Crystal, Space group, Case, Theory, Remark, Result, experiment
MgZnGe2O6, R3, -, rigid-ion Morse (force field), -, V/N 10 Å3/atom, -
Cd2HgS3, I-4m2, -, HSE06@PBE, -, computed bandgap 1.4 eV, -
monoclinic AuZn2SbO4, P2/m, -, PBEsol, doubtful, ΔHf -0.8 eV per atom, -
MnFeCoPt, Pmm2, -, SCAN, -, magnetic moment 0.2 μ_B/atom, -
monoclinic In4Al2As3Sb3, C2, cell parameters taken from In4Ga2As3Sb3, r2SCAN, -, average nearest-neighbour interatomic distance 2.587 angstrom; ⟨d⟩ from the Al site to its 4 NNs 2.577 angstrom, -
willemite-II silicon nitride, I-43d, -, PBE, -, V/N 10 Å3/atom, "Si3N4 (P63/m): volume = 10.40 Å³/atom (295 K, diffraction)"
HfZr2NbO8, Pmm2, +1.5% uniaxial strain along [100], PBEsol, -, strain energy Es 1.898 meV per atom; uniaxial stress (tension positive) 3.877 GPa, -
L12 ScGa3, Pm-3m, -, PBE, doubtful, electronic density of states near the Fermi level (within about 0.2 eV) 0.465 states/eV per atom; Fermi velocity averaged over the Fermi surface 5.940 10⁵ m/s, -
MnFe2Co, Pmmm, "-2.25% uniaxial strain along [100], other dimensions held", PBEsol, -, magnetic moment 2.0 μ_B/atom, -
tetragonal Sn5ZnO6, P4mm, -, rev-vdW-DF2, -, V/N 18 Å3/atom, -
trigonal ScInAl2As4, P3m1, "(0001) biaxial strain, ε = -0.75%", PET-OMAD-S (machine-learned potential), -, strain energy Es 0.924 meV per atom; mean in-plane stress σ∥ (positive = tensile) -0.787 GPa, -
InGaAl2Sb4, Pm, -, PBE+D4, -, V/N 30 Å3/atom, -
GaB2N2P, Cm, -, LDA, -, computed minimum direct band gap 1.229 eV, -
tetragonal yttrium tantalate, P-4m2, -, LDA, -, ΔHf -3.5 eV per atom, "YTaO4 (M' monoclinic, P2/c): formation enthalpy = -3.571 eV/atom (powder, 298 K, oxide melt solution calorimetry with literature oxide enthalpies)"
rhombohedral HfSiC2, R3m, "(0001) biaxial strain, ε = +1.5%", PBE, -, V/N 14 Å3/atom, -
monoclinic AgInCuSn, Pm, "(001) biaxial strain, ε = +2.4%", PBEsol, -, electronic density of states near the Fermi level (within about 0.2 eV) 0.349 states/eV per atom; strain energy Es 4.516 meV per atom, -
TaWN2, P-6m2, -, PBE, -, electronic density of states near the Fermi level (within about 0.2 eV) 0.419 states/eV per atom; Fermi velocity averaged over the Fermi surface 5.576 10⁵ m/s, -
Ba2ZrTiO6, Amm2, +3.38% shear strain between [010] and [100], CHGNet 0.3.0 (machine-learned potential), -, strain energy Es 3.341 meV per atom; σ_shear 2.181 GPa, -
Sn4S5Te3, Cm, -, r2SCAN, -, electronic density of states near the Fermi level (within about 0.4 eV) 0.204 states/eV per atom, -
trigonal TiCrN2, P-3m1, "(0001) biaxial strain, ε = -1%", PET-OMat-S (machine-learned potential), -, V/N 9 Å3/atom, -
orthorhombic BaPbRu2O6, Imm2, -, WC, -, magnetic moment 0.3 μ_B/atom, -
half-Heusler TiCoSb, F-43m, +2.4% uniaxial strain along [110], r2SCAN, -, lowest optical-branch frequency at the BZ center (negative for an imaginary mode) 226.2 cm⁻¹; mean clamped-ion dielectric constant 18.62; static refractive index n(0) averaged over directions 4.315, -
KNaH2, P4/mmm, -, r2SCAN, -, V/N 19 Å3/atom, -
hexagonal AuAg2Sb, P-6m2, -, PBE, -, electronic density of states near the Fermi level (within about 0.2 eV) 0.347 states/eV per atom, -